Calculated properties

When the (100) surface of C5NbTa4 (space group C2/m) (4.6 Å thick layer) is calculated with vdW-DF-C09 (remark: doubtful: it includes the strain energy of another functional's geometry), the surface energy is 4.2 J/m2.

When the (11-20) surface of CoOPdSe (space group R3m) (4.8 Å thick layer) is calculated with MACE-MPA-0 (machine-learned potential), the surface energy is 0.5 J/m2.

When the (010) surface of CHf2N (space group Pmmn) (4.6 Å thick layer) is calculated with GGA-PBE, the work function is 2.5 eV.

When the (100) surface of Al3AsIn2P4 (space group Imm2) (6.0 Å thick layer) is calculated with GGA-PBEsol, the electron affinity is 5.0 eV.

We ran vdW-DF-cx on CHf2N4Ti3 (space group R-3m) (remark: doubtful: it includes the strain energy of another functional's geometry) and found that its formation energy is -1.9 eV/atom.

When the (100) surface of Al8Co3 (space group C2/m) (12.1 Å thick layer) is calculated with r²SCAN, the work function is 4.1 eV.

When Al5AsP4 (space group I-4) is calculated with GGA-PBE, the lattice constant a is 8.773 Å and the lattice constant c is 5.549 Å.

In experiments on Bi2MnTe4 (R-3m), the ordered moment is 4.04 μB (for Mn, 10 K, neutron powder diffraction). When Bi2MnTe4 (space group R-3m) is calculated with rSCAN, the largest spin moment on one atom is 4.333 μB.

We ran TPSS on GeTeTh (space group I4/mmm) (remark: doubtful) and found that its density of states within about 0.4 eV of the Fermi level is 0.245 states/eV per atom.

When the (001) surface of diamond cubic silicon (20.5 Å thick hydrogen-passivated film) is calculated with PET-OMat-S (machine-learned potential), the surface energy relative to the bulk and H2 molecules is 0.381 J/m².

We ran GGA-PBE on the (11-20) surface of BInP2 (space group R3m) (5.5 Å thick layer) and found that its ionization potential is 4.2 eV.

We ran PBE+D3(BJ) on a two-dimensional (2D) nanosheet of S2Se2SnV (space group Pm) (1-layer) and found that its cleavage energy is 0.4 J/m2.

We ran GGA-PBE on AlN2OTa (space group Cc) and found that its lattice constant a is 9.954 Å, its lattice constant b is 6.105 Å and its lattice constant c is 5.454 Å.

When a neutral P monovacancy (site 2 of 2) in In4P3Sb (space group I-42m) (32-atom supercell, referenced to the pure elements) is calculated with GGA-PBEsol, the formation energy is 2.2 eV.

When a two-dimensional (2D) nanosheet of Ga3In3S3Se2Te is calculated with GGA-PBEsol (remark: doubtful), the electron affinity is 3.8 eV.

When AlGaIn2Te4 (space group P3m1) is calculated with r2SCAN+rVV10 (remark: doubtful: it includes the strain energy of another functional's geometry), the energy of mixing from InGaTe2 and InAlTe2 in the P-6m2 structure is -4.519 meV/atom.